Formula & Space group & Case & experiment & Method & Remark & Result \\
\hline
cubic Mg-Zn compound MgZn & Pm$\bar{3}$m, no. 221 & - & - & PET-OMAD-S (machine-learned potential) & - & energy relative to the P63/mmc structure 3.64 meV/atom \\
orthorhombic BaSrZr$_2$O$_6$ (barium strontium zirconium oxide) & Pmm2, no. 25 & - & - & MACE-MPA-0 (machine-learned potential) & - & lowest optical phonon at the zone centre (negative if imaginary) 54.56 cm⁻¹ \\
cubic perovskite barium zirconium oxide & - & initial space group Amm2 & formation enthalpy -1779 kJ/mol, or -3.688 eV/atom (cubic perovskite, powder, 298.15 K, bomb calorimetry) & PBEsol & - & energy of formation -3.40 eV per atom \\
zirconium(IV) telluride (ZrTe$_2$) & - & 2D slab, uniaxial Δa/a$_0$ = -0.5%, with a the shortest lattice vector & - & PBE & without LO-TO splitting & top optical phonon 211 cm⁻¹ \\
orthorhombic SiSn & Pmm2, no. 25 & - & - & r2SCAN & - & calculated band gap 0.00 eV \\
rhombohedral Ga$_2$InN$_3$ (gallium indium nitride) & R3, no. 146 & ε_[0001] = -0.8%, uniaxial & - & PBEsol+D3 & - & calculated smallest direct gap 0.930 eV \\
orthorhombic FePdB (iron palladium boride) & Ima2, no. 46 & - & - & LDA & - & density of states within about 0.2 eV of the Fermi level 0.704 states/eV per atom; spin polarisation near the Fermi level -43.29 %; largest spin moment on one atom 2.270 μB \\
Co3Cu3Ni2 & Pmm2 & - & - & PET-OMat-S (machine-learned potential) & - & lowest optical phonon at the zone centre (negative if imaginary) 64.53 cm⁻¹ \\
cadmoselite (cadmium(II) selenide) & - & initially wurtzite & band gap 1.7 eV (300 K) & HSE06@PBE & - & calculated smallest direct gap 1.372 eV \\
tetragonal Rb$_6$BiAs (rubidium bismuth arsenide) & P4/mmm, no. 123 & - & - & PBEsol & - & energy of formation -0.28 eV per atom \\
tetragonal Cs$_2$Ge$_2$Cl$_3$Br$_3$ & P$\bar{4}$m2, no. 115 & fixed Cs$_2$Sn$_2$Cl$_3$Br$_3$ cell & - & RPBE & - & calculated smallest direct gap 1.481 eV \\
rhombohedral InGaAsSb & R3m, no. 160 & ε_[0001] = +4.5%, uniaxial & - & SevenNet-0 (machine-learned potential) & - & energy relative to the unstrained cell 10.16 meV/atom; uniaxial stress, positive in tension 2.444 GPa \\
rhombohedral AgCo$_7$O$_8$ (silver cobalt oxide) & R$\bar{3}$m, no. 166 & - & - & PBE & doubtful & lattice constant c 15.84 Å \\
Li2O & Fm-3m & - & volume 8.26 Å³/atom (diffraction) & r2SCAN & - & volume 7.9 Å³ per atom \\
hexagonal Al$_2$SeS & P$\bar{6}$m2, no. 187 & +2.4% (0001) biaxial strain, out-of-plane dimension fixed & - & PBE+D3(BJ) & - & lowest optical phonon at the zone centre (negative if imaginary) 24.77 cm⁻¹; mean electronic relative permittivity 6.109 \\
tetragonal Ti-Co-Cu-Ni compound TiCoCuNi & P4mm, no. 99 & - & - & PBEsol & - & resistivity times mean free path, ρλ (along c) 34.76 10⁻¹⁶ Ω m² \\
tetragonal In$_2$GaAlSb$_4$ (indium gallium aluminum antimonide) & P$\bar{4}$m2, no. 115 & ε_[001] = +1%, uniaxial & - & MACE-MPA-0 (machine-learned potential) & - & energy relative to the unstrained cell 0.358 meV/atom; uniaxial stress, positive in tension 0.350 GPa \\
HfZr2Nb2O10 & R-3m & +1% biaxial strain in the (0001) plane & - & vdW-DF-C09 & doubtful & density of states within about 0.4 eV of the Fermi level 0.516 states/eV per atom \\
LiH & Fm-3m & - & Poisson's ratio 0.106 (isotropic average of measured elastic constants), longitudinal speed of sound 10.05 km/s (polycrystal, 298 K, 7Li isotope, ultrasound), transverse speed of sound 6.75 km/s (polycrystal, 298 K, 7Li isotope, ultrasound), Debye temperature 953 K (0 to 300 K, calorimetric, 7Li isotope, average over 0-300 K) & PBE & - & Poisson's ratio (Hill average) 0.063; longitudinal speed of sound in a polycrystal 10.76 km/s; transverse speed of sound in a polycrystal 7.344 km/s; elastic Debye temperature 1183 K \\
monoclinic Ga$_4$In$_2$P$_5$As & Cm, no. 8 & - & - & revPBE & doubtful: it includes the strain energy of another functional's geometry & energy of formation -0.28 eV per atom \\
rock-salt TiN & Fm-3m & - & volume 9.49 Å³/atom (diffraction) & PET-OMAD-S (machine-learned potential) & - & volume 9.3 Å³ per atom \\
type-VIII clathrate elemental silicon & - & ε_[001] = +2.4%, uniaxial & unstrained Si (Fd-3m): band gap 1.09 eV (300 K, thermal gap) & HSE06@PBE & - & calculated band gap 1.72 eV \\
rhombohedral PbSnPBi & R3m, no. 160 & at a pressure of 1 GPa & - & PBE & - & lattice constant a 4.849 Å; lattice constant c 19.82 Å; density 6.984 g/cm³; mean distance to the nearest neighbour 2.793 Å; shortest distance from Sn to its first shell of neighbours 2.810 Å; longest distance from Sn to its first shell of neighbours 3.018 Å \\
Cs2PbGeO4 & C2 & - & - & SevenNet-0+D3(BJ) (machine-learned potential) & - & energy of formation -1.57 eV per atom \\
orthorhombic Hf$_2$Ti$_3$C$_2$N$_3$ & Imm2, no. 44 & - & - & PBEsol & - & density of states within about 0.2 eV of the Fermi level 0.344 states/eV per atom \\
Nb8C3N5 & Amm2 & - & - & LDA & - & density of states within about 0.4 eV of the Fermi level 0.417 states/eV per atom \\
tetragonal CaZnTi$_2$O$_6$ (calcium zinc titanium oxide) & P4/mmm, no. 123 & - & - & rigid-ion Morse (force field) & - & bulk modulus 171 GPa \\
monoclinic Ta$_4$Ti$_2$N$_3$ (tantalum titanium nitride) & C2/m, no. 12 & - & - & PBEsol & - & calculated band gap 0.00 eV \\
α-silver gallate & R$\bar{3}$m, no. 166 & - & AgGaO2 (β, Pna21): band gap 2.1 eV & vdW-DF-cx & - & calculated smallest direct gap 1.806 eV \\
Ge$_2$NBr & - & 2D slab & - & PBEsol & - & electron affinity 4.27 eV \\
ZnBi2Te4 & - & sheet, +1.2% biaxial strain in its plane & - & HSE06@PBE & - & calculated band gap 0.97 eV \\
gallium monoselenide (GaSe) & - & 2D slab, in-plane ε$_{xx}$ = ε$_{yy}$ = +1.5% & - & r2SCAN & without LO-TO splitting & top optical phonon 303 cm⁻¹ \\